First-principles data

NpTe3 in Cmcm by r²SCAN+rVV10 → atomic volume 30.9 Å^3/atom
In₄SnS₄ in Pa-3, No. 205 by HSE06 → atomic volume 27.7 Å^3/atom
Y₄BiTe₃ in I4/mmm, No. 139 by PBEsol → atomic volume 28.6 Å^3/atom
Y8B32N in Imm2, no spin by r2SCAN → atomic volume 10.1 Å^3/atom
Rb₂MgZnF₆ in P4/mmm, No. 123 by r2SCAN → atomic volume 13.6 Å^3/atom
InSbSe in Pnma, No. 62 by r²SCAN+rVV10 → atomic volume 29.5 Å^3/atom
Ag₂Au₃ in P4/m, No. 83 by r²SCAN+rVV10 → atomic volume 17.1 Å^3/atom
Sr4Ti3IrO12 in P4/m by HSE06 → atomic volume 11.9 Å^3/atom
CaZrSi₂O₇ in C2, No. 5 by r²SCAN+rVV10 → atomic volume 12.3 Å^3/atom; vs observed: volume = 12.38 Å³/atom (diffraction)
Li₂SnI₆ in P-31m, No. 162 by r²SCAN+rVV10 → atomic volume 34.6 Å^3/atom
pyrochlore La₂Ir₂O₇ by r2SCAN → atomic volume 13.1 Å^3/atom
Zn₁₆Hf₇MoO₃₂ in C2/m, No. 12 by r²SCANh → atomic volume 12.6 Å^3/atom
Lu₂ZrO₅ in Cmcm, No. 63 by HSEsol → atomic volume 14.7 Å^3/atom
minrecordite CaZn(CO₃)₂ by r2SCAN → atomic volume 10.7 Å^3/atom
Co₆Sn₂B in Fm-3m, No. 225 by r2SCAN → atomic volume 11.8 Å^3/atom
Hg₈Zn₇TiO₁₆ in C2/m, No. 12 by r²SCANh → atomic volume 13.4 Å^3/atom
CuPt-ordered GaAs₀.₅P₀.₅ by r²SCAN+rVV10 → atomic volume 21.3 Å^3/atom
indium monosulfide in R-3m, No. 166 by r²SCAN+rVV10 → atomic volume 26.4 Å^3/atom; vs observed: InS (Pnnm): volume = 23.29 Å³/atom (diffraction)
Zr₅In₂C₃ in R-3m, No. 166 by r2SCAN → atomic volume 17.4 Å^3/atom
Ti₄WC₅ in I4/m, No. 87 by r2SCAN → atomic volume 10.1 Å^3/atom
Cu₂CoO₅ in C2/c, No. 15 by r2SCAN → atomic volume 9.3 Å^3/atom
ScOsP in P-62m, No. 189 by r2SCAN → atomic volume 14.9 Å^3/atom
CdInPS in I212121 by r2SCAN → atomic volume 25.7 Å^3/atom
nickel selenate in Cmcm, No. 63 by r2SCAN → atomic volume 11.6 Å^3/atom; vs observed: volume = 11.58 Å³/atom (diffraction)